Computed values

According to LC-ωPBE, copper at the zinc position in ZnAl2Se4 [No. 111] (on 1 of 8 sublattice sites) (remark: doubtful) has a theoretical widest gap near the Fermi level of 4.967 eV and a theoretical gap between filled and empty levels of 4.967 eV. As measured, undoped ZnAl2Se4 (I-4) has a band gap of 3.52 eV (13 K, optical energy gap).

According to r²SCAN+D3(BJ)-ATM, ThZrTiO6 [No. 8] (remark: doubtful: it includes the strain energy of another functional's geometry) has a formation energy of -3.73 eV per atom.

At the DFT-r2SCAN level, a neutral iron-on-gallium antisite in Fe2NiGa [No. 123] (supercell of 32 atoms) shows a density of states within about 0.4 eV of the Fermi level of 0.626 states/eV per atom, a spin polarisation near the Fermi level of -54.87 %, a net spin moment of the cell of 46.7 μB and a largest spin moment on one atom of 2.892 μB.

According to SOGGA, a neutral Zn vacancy in CsZnAs [P-6m2] (36-atom cell, from the pure elements) (remark: doubtful: it includes the strain energy of another functional's geometry) has a formation energy of 1.96 eV.

According to r²SCAN+SOC, ordered Sr0.5Ca1.5RhAgN [No. 69] has a density of states within about 0.4 eV of the Fermi level of 0.369 states/eV per atom and an energy of mixing from Ca2RhAgN and Sr2RhAgN in the P4/mmm structure of 12.50 meV/atom.

At the DFT-PBEsol level, a (10-11) slab of In2Te3 [No. 167] (12.2 Å thick film) shows a surface energy of 0.11 J/m².

At the DFT-PBEsol level, a (10-10) slab of Pd2AuTe6 [No. 162] (12.3 Å thick film) shows a surface energy of 0.76 J/m².

According to DFT-r2SCAN, a neutral tin vacancy in ordered Sn0.25Ge0.25Si0.5O2 [No. 81] (supercell of 48 atoms) has a mean outward shift of the defect site's first shell of neighbours of -0.365 Å and a largest shift of a host atom of 0.982 Å.

At the DFT-HSE06 level, a (100) slab of perovskite InCrO3 (10.7 Å thick film) (remark: not the ground state) shows an electron affinity of 4.10 eV.

At the LAK level, a (11-20) slab of AlBN2 [No. 160] (5.7 Å thick film) shows an ionization potential of 5.54 eV.

At the optB86b-vdW level, a (110) slab of Pd5Te [No. 12] (9.2 Å thick film) shows a density of states within about 0.2 eV of the Fermi level of 0.697 states/eV per atom.

According to r²SCAN+rVV10, a (11-20) slab of BaV2CoO8 [No. 147] (7.7 Å thick film) (remark: doubtful: the cells may be in different spin or electronic states, so their differences needn't come from the stated change) has a surface energy of 0.42 J/m².